Simulation summary

gallium arsenide (GaAs), under uniaxial strain of +4.5% in the [110] direction, other dimensions fixed by GFN1-xTB (tight binding) -> lowest Γ-point phonon frequency excluding acoustic modes (imaginary reported as negative) 184.5 cm-1
WSeTe in P-6m2, #187 by SevenNet-l3i5+D3(BJ) (machine-learned potential) -> bulk modulus B0 49 GPa
Pt3SSe5, 2D sheet, cell parameters taken from Sn3SSe5 by HSE06 -> calculated energy gap 1.76 eV
Ga3AlO6 in Cm by HSE06@PBE -> calculated energy gap 4.54 eV [lab value: Al0.5Ga1.5O3 (alloy, monoclinic beta, C2/m): band gap = 5.15 eV (film, XPS energy loss onset)]